Task: estimate the DFT-r2SCAN result for TaW5Mo4 in P4/mmm (+3% biaxial strain in the (001) plane, other dimensions held) (remark: doubtful).
Answer: mean density of states in a window of roughly ±0.2 eV centred on E_F 0.501 states/eV per atom

Q: What does DFT-r2SCAN give for Hf₄ZrRh in P4/mmm?
A: The mean density of states in a window of roughly ±0.2 eV centred on E_F is 0.927 states/eV per atom.

Task: estimate the DFT (LDA) result for SnTe₃ in Cmcm (remark: doubtful: it relaxed to a cell whose proportions differ from the given one's by over 8%).
Answer: mean density of states in a window of roughly ±0.2 eV centred on E_F 0.466 states/eV per atom and energy relative to the P4/nmm phase 22.25 meV atom⁻¹

Q: What does TPSS give for SnNbMoS6 in P3m1?
A: The mean density of states in a window of roughly ±0.2 eV centred on E_F is 0.378 states/eV per atom.

Q: What does WC give for L21 TiCo₂Al (+2% [001] uniaxial strain)?
A: The mean density of states in a window of roughly ±0.2 eV centred on E_F is 0.497 states/eV per atom, the mean Fermi speed is 2.841 10⁵ m/s, the spin polarisation near the Fermi level is 59.84 % and the largest on-site spin moment is 0.575 μB.
Experiment gives unstrained TiCo2Al (Fm-3m) an ordered moment of 0.35 μB (for Co).

Task: estimate the DFT-PBEsol result for TiNi₅ in Cmmm (biaxially strained by -0.75% in the (001) plane).
Answer: mean density of states in a window of roughly ±0.2 eV centred on E_F 1.022 states/eV per atom, strain energy per atom 1.011 meV atom⁻¹ and average in-plane normal stress (+ tensile, − compressive) -2.057 GPa

Q: What does DFT-r2SCAN give for Zr₂FeIr₂CoGa₂ in P4̄m2 (remark: doubtful)?
A: The mean density of states in a window of roughly ±0.2 eV centred on E_F is 0.546 states/eV per atom, the spin polarisation near the Fermi level is -51.13 % and the largest on-site spin moment is 2.440 μB.

Task: estimate the optB88-vdW result for RuNi₂Cu₂Al₅ in P4mm.
Answer: mean density of states in a window of roughly ±0.2 eV centred on E_F 0.272 states/eV per atom

Task: estimate the rev-vdW-DF2 result for AuSnBi in I4mm.
Answer: mean density of states in a window of roughly ±0.2 eV centred on E_F 0.423 states/eV per atom

Task: estimate the DFT-PBEsol result for WIr₂Co in I4/mmm.
Answer: mean density of states in a window of roughly ±0.2 eV centred on E_F 0.808 states/eV per atom, mean Fermi speed 3.764 10⁵ m/s, spin polarisation near the Fermi level -11.60 %, Hill shear modulus 182.3 GPa, VRH-averaged elastic modulus E 463.1 GPa and largest on-site spin moment 1.177 μB

Q: What does DFT-PBEsol give for Zr₄TiS₅ in C2/m?
A: The mean density of states in a window of roughly ±0.2 eV centred on E_F is 0.616 states/eV per atom.

Q: What does DFT-r2SCAN give for Ti₂PtSe₆ in C2/m (at 1.5 GPa)?
A: The mean density of states in a window of roughly ±0.2 eV centred on E_F is 0.105 states/eV per atom.

Task: estimate the DFT-r2SCAN result for KRuO₃ in R3̄ (biaxially strained by +1.5% in the (0001) plane) (remark: doubtful: the average over energy may be far from the value at the Fermi level itself, and can even change the other way).
Answer: mean density of states in a window of roughly ±0.2 eV centred on E_F 0.473 states/eV per atom

Task: estimate the DFT (LDA) result for ScHfIrCo in F4̄3m.
Answer: mean density of states in a window of roughly ±0.2 eV centred on E_F 0.760 states/eV per atom, mean Fermi speed 3.804 10⁵ m/s, spin polarisation near the Fermi level -8.03 % and largest on-site spin moment 0.340 μB

Task: estimate the DFT-HSE06 result for TaAg₅ in C2/m.
Answer: mean density of states in a window of roughly ±0.2 eV centred on E_F 0.358 states/eV per atom

Task: estimate the DFT-PBEsol result for Ni₆CuGe in P6̄m2.
Answer: mean density of states in a window of roughly ±0.2 eV centred on E_F 1.250 states/eV per atom, spin polarisation near the Fermi level -43.23 % and largest on-site spin moment 0.266 μB

Task: estimate the DFT-PBEsol result for In3AsSb2 in Cm (+1.6% uniaxial strain along [010], other dimensions held).
Answer: mean density of states in a window of roughly ±0.2 eV centred on E_F 0.401 states/eV per atom

Q: What does DFT-r2SCAN give for SnAu₂SbBi₂ in Cm?
A: The mean density of states in a window of roughly ±0.2 eV centred on E_F is 0.306 states/eV per atom.

Q: What does DFT-r2SCAN give for CePt₂Zn₃ in P6/mmm (-3% biaxial strain parallel to (0001), zero out-of-plane strain)?
A: The mean density of states in a window of roughly ±0.2 eV centred on E_F is 1.063 states/eV per atom, the spin polarisation near the Fermi level is 52.55 % and the largest on-site spin moment is 0.506 μB.

Task: estimate the DFT-PBEsol result for Ti₂GaC MAX phase (biaxially strained by +1.5% in the (112̄0) plane).
Answer: mean density of states in a window of roughly ±0.2 eV centred on E_F 0.336 states/eV per atom, strain energy per atom 5.269 meV atom⁻¹ and average in-plane normal stress (+ tensile, − compressive) 4.939 GPa

Task: estimate the DFT-PBEsol result for Mo₂C (molybdenum hemicarbide) in I4/mcm.
Answer: mean density of states in a window of roughly ±0.2 eV centred on E_F 0.660 states/eV per atom

Task: estimate the HLE17 result for MoMn₃ in Cmcm (remark: doubtful).
Answer: mean density of states in a window of roughly ±0.2 eV centred on E_F 1.048 states/eV per atom, spin polarisation near the Fermi level -38.35 % and largest on-site spin moment 3.404 μB

Q: What does MS2 give for TaGe in Immm?
A: The mean density of states in a window of roughly ±0.2 eV centred on E_F is 0.224 states/eV per atom and the mean Fermi speed is 4.069 10⁵ m/s.

Task: estimate the DFT-r2SCAN result for Ti₄InN₂S in P6̄m2 (biaxially strained by +2.4% in the (112̄0) plane).
Answer: mean density of states in a window of roughly ±0.2 eV centred on E_F 0.542 states/eV per atom, strain energy per atom 15.63 meV atom⁻¹ and average in-plane normal stress (+ tensile, − compressive) 7.530 GPa

Task: estimate the DFT-r2SCAN result for SrCu2O3 in Cmmm (+3% uniaxial strain along [001]).
Answer: mean density of states in a window of roughly ±0.2 eV centred on E_F 0.307 states/eV per atom, strain energy per atom 3.317 meV atom⁻¹ and σ_uniaxial (tensile > 0) 2.949 GPa

Q: What does DFT-PBEsol give for YTi₂As₃ in I4/mmm (at the lattice parameters of YSc₂As₃)?
A: The mean density of states in a window of roughly ±0.2 eV centred on E_F is 0.870 states/eV per atom.

Task: estimate the DFT-PBEsol result for Ta₄Fe₅Ge in P4/mmm.
Answer: mean density of states in a window of roughly ±0.2 eV centred on E_F 0.685 states/eV per atom, spin polarisation near the Fermi level 66.69 % and largest on-site spin moment 1.142 μB

Task: estimate the DFT-HSE06 result for Sn₂ZrSe₅Te in P3m1 (at the lattice parameters of Sn₂TiSe₅Te).
Answer: mean density of states in a window of roughly ±0.2 eV centred on E_F 0.112 states/eV per atom

Q: What does DFT-r2SCAN give for TiNbGe₂Si₂ in C2 (-1.6% [010] uniaxial strain)?
A: The mean density of states in a window of roughly ±0.2 eV centred on E_F is 0.263 states/eV per atom, the strain energy per atom is 3.482 meV atom⁻¹ and the σ_uniaxial (tensile > 0) is -4.489 GPa.

Task: estimate the optPBE-vdW result for SnSe (stannous selenide) in Pm3̄m.
Answer: mean density of states in a window of roughly ±0.2 eV centred on E_F 0.499 states/eV per atom

Q: What does SCAN give for TiMoCN in R3m (at the lattice parameters of TiZrCN)?
A: The mean density of states in a window of roughly ±0.2 eV centred on E_F is 0.429 states/eV per atom and the mean Fermi speed is 4.587 10⁵ m/s.

Task: estimate the WC result for KLaNb₂O₆ in I4̄2m.
Answer: mean density of states in a window of roughly ±0.2 eV centred on E_F 0.287 states/eV per atom